Calculated properties

Crystal & Symmetry & System & Functional & Remark & Result & expt. \\
\hline
rhombohedral zinc tin nitride (ZnSnN2) & R3m & - & PET-OMAD-S+D3(BJ) (machine-learned potential) & - & volume 13 Å³ per atom & - \\
monoclinic ZrPtS4 & P2/m & uniaxial strain ∥ [010]: -4.5% & GGA-PBEsol & - & calculated band gap 0.6 eV & - \\
La4MnFe3Si4 & P-4m2 & +4.5% biaxial strain in the (110) plane, other dimensions held & MACE-MPA-0 (machine-learned potential) & - & energy relative to the unstrained cell 26.12 meV/atom; mean in-plane stress, positive in tension 4.273 GPa & - \\
sphalerite-type cadmium telluride & - & - & PBE+D3(BJ) & without LO-TO splitting & highest zone-center phonon frequency 144 cm⁻¹ & highest zone-centre phonon 141 cm⁻¹ (Raman scattering) \\
cubic La4Rh3 & I-43d & biaxially strained by +1% in the (110) plane & r²SCAN & - & volume 26 Å³ per atom & unstrained La4Rh3 (I-43d): volume 25.70 Å³/atom (diffraction) \\
Hf2ZrO6 & Immm & - & GGA-PBE & - & lattice constant a 3.597 Å; lattice constant b 5.088 Å; lattice constant c 10.79 Å; density 9.150 g/cm³; mean distance to the nearest neighbour 2.197 Å & - \\
tetragonal iridium oxide (IrO2) & P42/mnm & biaxially strained by +1.5% in the (001) plane & GGA-PBEsol & - & calculated band gap 0.0 eV & unstrained IrO2 (rutile, P42/mnm): band gap 0 eV (metallic, no gap) \\
P2Te3 & Pnma & - & LDA & doubtful: the gap is so narrow that the bands may be crossed or inverted & calculated band gap 0.1 eV & - \\
rhombohedral Ba2F3Cl & R3m & - & GGA-PBEsol & without LO-TO splitting & highest zone-center phonon frequency 299 cm⁻¹ & - \\
B3 zinc oxide & - & (110) plane strained biaxially by -4.5%, remaining dimensions unchanged & GGA-PBEsol & - & energy relative to the unstrained cell 53.84 meV/atom; mean in-plane stress, positive in tension -17.13 GPa & - \\
CdI2-type platinum diselenide & - & under 1 GPa & PBE+D3(BJ) & - & change in volume -1.563 % & - \\
rhombohedral AgCrSeTe & R3m & biaxially strained by +1.5% in the (0001) plane & optB88-vdW & - & density of states within about 0.2 eV of the Fermi level 0.480 states/eV per atom; mean Fermi velocity 3.305 10⁵ m/s; spin polarisation near the Fermi level 99.35 %; largest spin moment on one atom 3.188 μB; energy relative to the unstrained cell 2.472 meV/atom; mean in-plane stress, positive in tension 0.958 GPa & - \\
trigonal hafnium silicate (HfSiO4) & P-3m1 & - & PBE+U & - & mean electron effective mass 1.02 electron masses & - \\
monoclinic Nb2TaPdSi4 & Pm & - & PET-OMat-S (machine-learned potential) & - & bulk modulus 164 GPa & - \\
In6Se5S & - & atomically thin sheet & GGA-PBEsol & - & ionization potential 6.1 eV & - \\
tetragonal Al3In & I4/mmm & (001) plane strained biaxially by +2%, remaining dimensions unchanged & GGA-PBEsol & - & mean distance to the nearest neighbour 2.999 Å; shortest distance from Al to its first shell of neighbours 2.999 Å; longest distance from Al to its first shell of neighbours 3.051 Å & - \\
monoclinic In5P3As2 & Cm & uniaxial strain ∥ [010]: +2.4% & LDA & doubtful: the gap is so narrow that the bands may be crossed or inverted & calculated band gap 0.0 eV & In5P3As2 (alloy, F-43m): band gap 0.93 eV (film, 4 K, photoluminescence) \\
monoclinic Cs2ClBr & C2/m & biaxially strained by -0.8% in the (001) plane & GGA-PBE & - & volume 47 Å³ per atom & - \\
tetragonal Re3Mn3In2C2 & P4mm & biaxially strained by -0.5% in the (110) plane & SevenNet-l3i5 (machine-learned potential) & not the ground state & energy relative to the unstrained cell 0.642 meV/atom; mean in-plane stress, positive in tension -1.519 GPa & - \\
rhombohedral MgZn4S5 & R3m & biaxially strained by +2% in the (0001) plane & GGA-PBE & - & calculated smallest direct gap 2.169 eV & - \\
orthorhombic Li2In3Sn2Pb & Pmmm & biaxially strained by +1.5% in the (001) plane & TPSS & - & density of states at the Fermi level 0.441 states/eV per atom & - \\
orthorhombic InAlPAs & Pmm2 & - & GGA-PBEsol & - & lowest optical phonon at the zone centre (negative if imaginary) 76.16 cm⁻¹ & - \\
ZrW2N3 & I4/mmm & - & GGA-PBEsol & - & density of states within about 0.2 eV of the Fermi level 0.501 states/eV per atom & - \\
SrCu2O2 & I41/amd & +2% biaxial strain in the (001) plane & rigid-ion Morse (force field) & doubtful: it relaxed to a cell whose proportions differ from the given one's by over 8% & energy relative to the unstrained cell 3.007 meV/atom; mean in-plane stress, positive in tension 1.668 GPa & - \\
Mo2SeTe3 & - & atomically thin sheet, uniaxial strain εxx = -1%, x ∥ shortest lattice vector & HSE06 & - & calculated smallest direct gap 1.680 eV & - \\
orthorhombic Hf2N2S & Immm & - & GGA-PBE & - & energy relative to the P63/mmc structure 51.43 meV/atom & - \\
monoclinic Cu7Zn & P2/m & uniaxial strain ∥ [100]: -2% & GGA-PBEsol & - & lattice constant a 4.301 Å; lattice constant b 2.571 Å; lattice constant c 8.468 Å; density 9.225 g/cm³; mean distance to the nearest neighbour 2.502 Å; shortest distance from Zn to its first shell of neighbours 2.505 Å & - \\
MoCr3O8 & P2/m & -0.8% uniaxial strain along [001] & LAK & - & net magnetic moment 0.6 μB per atom & - \\
hexagonal NbMo2TaS8 & P-6m2 & - & LDA & - & formation energy -1.3 eV per atom & - \\
lead(II) oxide (PbO) & - & atomically thin sheet, under an in-plane biaxial strain of +0.5% & MACE-MPA-0 (machine-learned potential) & - & energy relative to the unstrained cell 0.321 meV/atom; mean in-plane stress, positive in tension 0.243 N/m & - \\
monoclinic SiHfCN & Cm & - & r²SCAN & - & volume 11 Å³ per atom & - \\
orthorhombic B3N2P & Imm2 & +4.5% shear deformation between [001] and [100] & GFN1-xTB (tight binding) & without LO-TO splitting & highest zone-center phonon frequency 992 cm⁻¹ & - \\